Simulation summary

## monoclinic ZnSiO3 (zinc metasilicate) [C2/m, monoclinic], uniaxial [010] strain of -0.75%
GGA-PBEsol results
lattice parameter along the a axis: 12.23 angstrom
cell length b: 2.797 angstrom
cell parameter along the c axis: 5.720 angstrom
theoretical density: 4.980 g cm⁻³
⟨dNN⟩: 1.765 angstrom
d_min(Zn–first shell): 1.897 angstrom
expt.: unstrained ZnSiO3 (ilmenite, R-3): density 5.253 g/cm³ (X-ray density, powder X-ray diffraction)

## orthorhombic CaO4Ti2 [Cmcm, orthorhombic], uniaxial [010] strain of +1.6%
GGA-PBE results
lattice parameter along the a axis: 3.057 angstrom
cell length b: 9.968 angstrom
cell parameter along the c axis: 10.09 angstrom
theoretical density: 4.318 g cm⁻³
⟨dNN⟩: 2.062 angstrom
d_min(Ti–first shell): 1.971 angstrom
expt.: CaO4Ti2 (Cmcm): a = 3.136, b = 9.727, c = 9.976 Å (diffraction, on the paper's own axes)

## CuPt-ordered GaInP2 [R3m, rhombohedral], under 4.5 GPa
GGA-PBEsol results
lattice parameter along the a axis: 3.924 angstrom
cell parameter along the c axis: 19.36 angstrom
theoretical density: 4.759 g cm⁻³
⟨dNN⟩: 2.361 angstrom
d_min(P–first shell): 2.308 angstrom
distance from phosphorus to the furthest atom in its first coordination sphere: 2.495 angstrom

## Na2Tl2Fe2O7 [P-3m1]
PBE+U results
lattice parameter along the a axis: 5.747 angstrom
cell parameter along the c axis: 7.589 angstrom

## orthorhombic Co5Ir3 [Fmm2, orthorhombic], (100) biaxial strain, ε = -3.6%
GGA-PBEsol results
lattice parameter along the a axis: 5.365 angstrom
cell length b: 7.999 angstrom
cell parameter along the c axis: 8.534 angstrom
theoretical density: 15.80 g cm⁻³
⟨dNN⟩: 2.456 angstrom
d_min(Ir–first shell): 2.446 angstrom

## Be5ZnO6 [Cm], +1% biaxial strain in the (001) plane
GGA-PBE results
lattice parameter along the a axis: 14.94 angstrom
cell length b: 2.808 angstrom
cell parameter along the c axis: 4.541 angstrom
theoretical density: 3.598 g cm⁻³
⟨dNN⟩: 1.678 angstrom
d_min(Be–first shell): 1.595 angstrom

## rhombohedral GeSSeSn [R3m, rhombohedral]
GGA-PBEsol results
lattice parameter along the a axis: 3.980 angstrom
cell parameter along the c axis: 19.95 angstrom
theoretical density: 5.502 g cm⁻³
⟨dNN⟩: 2.725 angstrom
d_min(Sn–first shell): 2.750 angstrom
distance from tin to the furthest atom in its first coordination sphere: 3.076 angstrom

## hexagonal chromium disilicide, under 3 GPa
r2SCAN meta-GGA results
lattice parameter along the a axis: 4.346 angstrom
cell parameter along the c axis: 6.291 angstrom
theoretical density: 5.236 g cm⁻³
⟨dNN⟩: 2.443 angstrom
d_min(Si–first shell): 2.442 angstrom
distance from silicon to the furthest atom in its first coordination sphere: 2.513 angstrom
expt.: CrSi2 (C40, P6222) at ambient pressure: density 4910 kg/m³, or 4.91 g/cm³; CrSi2 (γ hP9, P6222) at ambient pressure: a = 4.42 Å

## trigonal Al2As3Ga4N3 [P3m1, trigonal], (0001) biaxial strain, ε = -1%
r2SCAN meta-GGA results
lattice parameter along the a axis: 3.563 angstrom
cell parameter along the c axis: 17.63 angstrom
theoretical density: 5.138 g cm⁻³
⟨dNN⟩: 2.093 angstrom
d_min(Ga–first shell): 1.941 angstrom
distance from gallium to the furthest atom in its first coordination sphere: 2.409 angstrom

## cubic H6LiPbTi [F-43m, cubic]
GGA-PBE results
lattice parameter along the a axis: 7.477 angstrom
theoretical density: 4.260 g cm⁻³
⟨dNN⟩: 1.933 angstrom
d_min(Li–first shell): 1.903 angstrom
distance from lithium to the furthest atom in its first coordination sphere: 1.903 angstrom

## orthorhombic SiO2 (silica) [C222_1, orthorhombic], (100) biaxial strain, ε = -4.5%
r2SCAN meta-GGA results
lattice parameter along the a axis: 4.869 angstrom
cell length b: 8.446 angstrom
cell parameter along the c axis: 7.835 angstrom
theoretical density: 2.477 g cm⁻³
⟨dNN⟩: 1.602 angstrom
d_min(Si–first shell): 1.592 angstrom
expt.: SiO2 (C2221): a = 5.034, b = 8.755, c = 8.212 Å (diffraction, on the paper's own axes); unstrained SiO2 (α-tridymite, C2221): density 2.26 g/cm³

## tetragonal Ga2Pd2Sm [I4/mmm, tetragonal]
GGA-PBE results
lattice parameter along the a axis: 4.256 angstrom
cell parameter along the c axis: 10.82 angstrom
theoretical density: 8.519 g cm⁻³
⟨dNN⟩: 2.689 angstrom
d_min(Pd–first shell): 2.540 angstrom
distance from palladium to the furthest atom in its first coordination sphere: 2.540 angstrom
expt.: a = 4.217, c = 10.414 Å (298 K, diffraction)